DFT-LDA run on MoSeTe in P-3m1, two-dimensional structure, layer count 2 finished: ionisation energy = 5.68 eV
r2SCAN meta-GGA run on hafnium sulfide (HfS₂) in I-42d, (110) surface plane, 7.8 Å thick (remark: doubtful: the cells may differ in a second way, such as a distortion that only some of them made, so their differences needn't come from the stated change) finished: electron affinity χ = 4.80 eV
DFT-LDA run on iron nitride (FeN), slab cut parallel to the (110) plane, roughly 9 Å in thickness, outermost Fe sites occupied by Ni finished: WF = 5.15 eV
DFT-LDA run on Ga3NPAs in P3m1, Ge substituting for P, 1 in 4 finished: substitution energy E_sub = 1.46 eV
DFT (PBE) run on K3PtO2 in P42/mnm, (100) surface, 6.3 Å film finished: surface formation energy = 0.43 J m-2
DFT (PBEsol) run on NaLiGe₂Ta₂O₁₀ in C2 (remark: doubtful: the cell and its end members may not have kept one structure) finished: energy relative to the composition-weighted average of NaGeTaO₅ and LiGeTaO₅ in their C2/c forms = 16.45 meV/atom
r2SCAN meta-GGA run on potassium platinum carbide (K₂PtC₂) in P-3m1, (11-20) surface plane, 5.2 Å thick finished: ionisation energy = 1.24 eV
DFT-LDA run on RbC2N3, (100) film, about 9 Å thick, with P for the outermost N finished: electron affinity χ = 2.38 eV
DFT-LDA run on Na₂Bi₂Se₃S in Imm2 finished: enthalpy of formation = -0.72 eV/atom
AM05 run on aluminum gallium fluoride (Al₂GaF₉) in P-3m1 finished: volume = 12.3 Å3/atom
r2SCAN meta-GGA run on CdSb-type ZnSb(001) slab, 8.1 Å thick finished: ionisation energy = 4.81 eV
PBE+D3(BJ) run on BiNbS₂Se₂ in Pm finished: volume = 24.2 Å3/atom
r2SCAN meta-GGA run on akimotoite (MgSiO₃) in R-3, (0001) surface plane, 18.3 Å thick finished: mean nearest-neighbour (NN) spacing = 1.807 Å, slab thickness between the outermost nuclei = 16.45 Å, shortest interatomic contact = 1.741 Å
r2SCAN meta-GGA run on rock-salt ScN finished: volume = 11.5 Å3/atom; vs lab value: volume = 10.94 Å³/atom (diffraction)
r2SCAN meta-GGA run on Na₁₂Au₂CuAgO₈ in Amm2 finished: volume = 17.5 Å3/atom
DFT (PBEsol) run on B2 IrAl, germanium dopant on an aluminum site (Ge_Al), 12.5% Ge doping (remark: doubtful) finished: electronic density of states near the Fermi level (within about 0.4 eV) = 0.424 states/eV per atom
r2SCAN meta-GGA run on strontium calcium titanium oxide (SrCaTi₂O₆) in I-42m finished: volume = 11.6 Å3/atom
DFT (PBE) run on MgCd2Zn3O6 in P3m1, neutral Zn vacancy (site 3 of 3), 36-atom cell, from the pure elements finished: formation energy E_f = 5.16 eV
DFT (PBEsol) run on rhombohedral WS₂, two-dimensional structure, layer count 1 finished: ionisation energy = 5.62 eV; vs lab value: WS2 (R3m): ionisation energy = 5.74 eV (film, 1 layer)
r²SCAN+D3(BJ) run on beta-GaS finished: a = 3.579 Å, c = 15.55 Å, mass per unit volume = 3.919 g/cm³, mean nearest-neighbour (NN) spacing = 2.326 Å, average spacing between adjacent layers = 7.777 Å; vs lab value: a = 3.585, c = 15.5 Å (hP8), density = 3.86 g/cm³ (hexagonal (lamellar))
DFT (PBE) run on intermetallic AuTlGa in Imma finished: enthalpy of formation = -0.07 eV/atom
r2SCAN meta-GGA run on SnGeS₄ in P2/m (remark: doubtful: it includes the strain energy of another functional's geometry) finished: enthalpy of formation = -0.35 eV/atom
DFT-LDA run on CsKAg2O2 in Immm finished: average electron effective mass = 0.49 m₀
DFT (PBEsol) run on zirconium platinum silicide (ZrPtSi₂) in Pmc2₁, neutral zirconium vacancy defect (v_Zr), 32 atoms/cell finished: electronic density of states near the Fermi level (within about 0.4 eV) = 0.448 states/eV per atom
HSE06@PBE run on zinc-blende SiGe in F-43m, (110) surface, 11.7 Å film, hydrogen-capped finished: ionisation energy = 4.77 eV
DFT (PBE) run on zinc-blende GaAs in F-43m, iron dopant on a gallium site (Fe_Ga), 1 of 16 replaced (remark: doubtful: the moment doesn't fit the electron count, so bands are partly filled on this k-mesh) finished: total spin moment per cell = 3.889 Bohr magnetons, maximum atom-resolved spin moment = 2.951 Bohr magnetons
PET-OMat-S (machine-learned potential) run on lanthanum tantalum oxide (LaTaO₄) in P2/c finished: volume = 14.1 Å3/atom; vs lab value: LaTaO4 (Cmc21): volume = 13.61 Å³/atom (diffraction)
DFT (PBE) run on yttrium aluminum silicide (Y₂AlSi₂) in Immm, (100) surface plane, 10.2 Å thick finished: WF = 3.57 eV
optB88-vdW run on Zn5S4Se in R3m finished: average electron effective mass = 0.16 m₀
DFT (PBE) run on CdSiNSb(11-20) slab in P3m1, 9.8 Å thick finished: ionisation energy = 4.72 eV
PBE+D3(BJ) run on WMo₃S₄Se₄ in Cm, neutral selenium vacancy defect (v_Se) (site 4 of 4), 24 atoms/cell finished: average outward displacement of the defect's nearest neighbors = -0.045 Å, largest displacement of a host atom = 0.063 Å
DFT (PBEsol) run on L11 PtCu(11-20) slab in R-3m, 9.5 Å thick finished: WF = 4.93 eV